Simulation summary

## MnLaSi₂ in Cmcm
PBE results
lattice parameter along the a axis: 4.159 angstrom
b lattice parameter: 17.73 angstrom
c: 4.026 angstrom
density ρ: 5.594 g/cm^3
average nearest-neighbor distance: 2.565 angstrom
smallest first-neighbour distance of manganese: 2.372 angstrom
measured: a = 4.191, b = 17.68, c = 4.073 Å (293 K, diffraction, on the paper's own axes)

## InAlB2Sb4 in Cm, -3% biaxial strain in the (001) plane
PBEsol results
lattice parameter along the a axis: 13.59 angstrom
b lattice parameter: 3.915 angstrom
c: 7.189 angstrom
density ρ: 5.705 g/cm^3
average nearest-neighbor distance: 2.372 angstrom
smallest first-neighbour distance of antimony: 2.240 angstrom

## AlSc₄YN₆ in P4mm, +2% biaxial strain in the (001) plane
PBEsol results
lattice parameter along the a axis: 3.253 angstrom
c: 13.27 angstrom
density ρ: 4.492 g/cm^3
average nearest-neighbor distance: 2.133 angstrom
smallest first-neighbour distance of scandium: 2.046 angstrom
distance from Sc to its farthest first-shell neighbor: 2.300 angstrom

## Ge₄SSeTe₂ in C2/m
LDA results
lattice parameter along the a axis: 13.13 angstrom
b lattice parameter: 3.986 angstrom
c: 6.904 angstrom
density ρ: 6.132 g/cm^3
average nearest-neighbor distance: 2.755 angstrom
lattice parameter β (conventional cell): 100.1 deg

## NiPtFeMn in Pmmm, +0.5% biaxial strain in the (001) plane
PBE results
lattice parameter along the a axis: 3.676 angstrom
b lattice parameter: 3.797 angstrom
c: 3.768 angstrom
density ρ: 11.51 g/cm^3
average nearest-neighbor distance: 2.632 angstrom
smallest first-neighbour distance of nickel: 2.632 angstrom

## Ge₅SiN₈ in Pm
PBE results
lattice parameter along the a axis: 8.068 angstrom
b lattice parameter: 3.091 angstrom
c: 8.082 angstrom
density ρ: 4.783 g/cm^3
average nearest-neighbor distance: 1.827 angstrom
lattice parameter β (conventional cell): 119.9 deg

## LaAsO₄ (lanthanum orthoarsenate) in I4₁/amd, at 8 GPa
LDA results
lattice parameter along the a axis: 7.157 angstrom
c: 6.438 angstrom
density ρ: 5.596 g/cm^3
average nearest-neighbor distance: 1.796 angstrom
dilatation ΔV/V: -5.249 %

## NbZrSiGe in Pmm2, at 12 GPa
LDA results
lattice parameter along the a axis: 3.665 angstrom
b lattice parameter: 7.386 angstrom
c: 4.613 angstrom
density ρ: 7.574 g/cm^3
average nearest-neighbor distance: 2.597 angstrom
smallest first-neighbour distance of germanium: 2.591 angstrom

## VNbO₄ in Pmn2₁, +0.75% uniaxial strain along [010]
PBEsol results
lattice parameter along the a axis: 2.978 angstrom
b lattice parameter: 9.436 angstrom
c: 4.652 angstrom
density ρ: 5.280 g/cm^3
average nearest-neighbor distance: 1.918 angstrom
smallest first-neighbour distance of niobium: 1.864 angstrom

## Hg2BiCl in R3m
PBE results
lattice parameter along the a axis: 4.966 angstrom
c: 21.42 angstrom
density ρ: 7.028 g/cm^3
average nearest-neighbor distance: 2.887 angstrom
smallest first-neighbour distance of chlorine: 3.026 angstrom
distance from Cl to its farthest first-shell neighbor: 3.084 angstrom

## Ti₂ZrPb₃O₉ in P4mm, +1.6% uniaxial strain along [001]
PBE results
lattice parameter along the a axis: 3.903 angstrom
c: 14.36 angstrom
density ρ: 7.229 g/cm^3
average nearest-neighbor distance: 2.032 angstrom
smallest first-neighbour distance of lead: 2.491 angstrom
distance from Pb to its farthest first-shell neighbor: 2.511 angstrom

## Hf2Ti3CN4 in R3m
PBE results
lattice parameter along the a axis: 3.117 angstrom
c: 37.83 angstrom
density ρ: 8.896 g/cm^3
average nearest-neighbor distance: 2.182 angstrom
smallest first-neighbour distance of carbon: 2.168 angstrom
distance from C to its farthest first-shell neighbor: 2.233 angstrom

## rutile tin(IV) oxide in P4₂/mnm, at 12 GPa
PBEsol results
lattice parameter along the a axis: 4.665 angstrom
c: 3.185 angstrom
density ρ: 7.221 g/cm^3
average nearest-neighbor distance: 2.016 angstrom
smallest first-neighbour distance of tin: 2.016 angstrom
distance from Sn to its farthest first-shell neighbor: 2.045 angstrom
measured: SnO2 (P42/mnm) at ambient pressure: a = 4.74 Å; SnO2 (cassiterite, P42/mnm) at ambient pressure: density 7 g/cm³ (synthetic)

## TiKRbCl₆ in F4̄3m
PBEsol results
lattice parameter along the a axis: 9.803 angstrom
density ρ: 2.716 g/cm^3
average nearest-neighbor distance: 2.587 angstrom
smallest first-neighbour distance of titanium: 2.335 angstrom
distance from Ti to its farthest first-shell neighbor: 2.335 angstrom

## MgGeSi₂N₄ in I4̄, at 4 GPa
PBEsol results
lattice parameter along the a axis: 4.824 angstrom
c: 7.624 angstrom
density ρ: 3.915 g/cm^3
average nearest-neighbor distance: 1.858 angstrom
smallest first-neighbour distance of magnesium: 2.157 angstrom
distance from Mg to its farthest first-shell neighbor: 2.157 angstrom

## Al₂YLaO₆ in I4̄2m, -2.4% biaxial strain in the (001) plane
PBEsol results
lattice parameter along the a axis: 5.136 angstrom
c: 7.687 angstrom
density ρ: 6.188 g/cm^3
average nearest-neighbor distance: 1.979 angstrom
smallest first-neighbour distance of lanthanum: 2.482 angstrom
distance from La to its farthest first-shell neighbor: 2.851 angstrom

## EuB₂S₄ in P2₁/c
PBE+U results
lattice parameter along the a axis: 6.499 angstrom
b lattice parameter: 14.21 angstrom
c: 6.136 angstrom
lattice parameter β (conventional cell): 109.5 deg
measured: a = 6.433, b = 14.099, c = 6.073 Å (crystal structure determination, on the paper's own axes)

## rocksalt scandium(III) nitride
PBEsol results
lattice parameter along the a axis: 4.465 angstrom
density ρ: 4.400 g/cm^3
average nearest-neighbor distance: 2.232 angstrom
measured: a = 4.496 Å (face-centred cubic), density 4.21 g/cm³ (B1)

## Cs2CaSnBr6 in P4/mmm
PBE results
lattice parameter along the a axis: 5.846 angstrom
c: 11.69 angstrom
density ρ: 3.758 g/cm^3
average nearest-neighbor distance: 3.144 angstrom
smallest first-neighbour distance of tin: 2.923 angstrom
distance from Sn to its farthest first-shell neighbor: 2.974 angstrom

## AlH₃ (aluminum trihydride) in R3̄c, +1% uniaxial strain along [0001]
PBE results
remark: doubtful
lattice parameter along the a axis: 4.463 angstrom
measured: unstrained AlH3 (α, R-3c): a = 4.449, c = 11.804 Å

## MnFeGe4 in I422
PBEsol results
lattice parameter along the a axis: 5.846 angstrom
c: 4.903 angstrom
density ρ: 7.955 g/cm^3
average nearest-neighbor distance: 2.500 angstrom
smallest first-neighbour distance of germanium: 2.525 angstrom
distance from Ge to its farthest first-shell neighbor: 3.122 angstrom

## NiPtV in Imm2, -2.4% biaxial strain in the (010) plane
PBE results
lattice parameter along the a axis: 2.623 angstrom
b lattice parameter: 3.774 angstrom
c: 7.828 angstrom
density ρ: 13.06 g/cm^3
average nearest-neighbor distance: 2.594 angstrom
smallest first-neighbour distance of nickel: 2.597 angstrom

## MoWS₃Se in P3m1
PBE+D3(BJ) results
lattice parameter along the a axis: 3.183 angstrom
c: 12.26 angstrom
density ρ: 7.022 g/cm^3
average nearest-neighbor distance: 2.426 angstrom
smallest first-neighbour distance of selenium: 2.525 angstrom
distance from Se to its farthest first-shell neighbor: 2.525 angstrom

## LiZnPS₄ (lithium zinc thiophosphate) in I4̄, at 2 GPa
PBE results
lattice parameter along the a axis: 5.682 angstrom
c: 8.972 angstrom
density ρ: 2.655 g/cm^3
average nearest-neighbor distance: 2.146 angstrom
smallest first-neighbour distance of sulfur: 2.059 angstrom
distance from S to its farthest first-shell neighbor: 2.059 angstrom
measured: LiZnPS4 (I-4) at ambient pressure: a = 5.738, c = 8.914 Å (diffraction)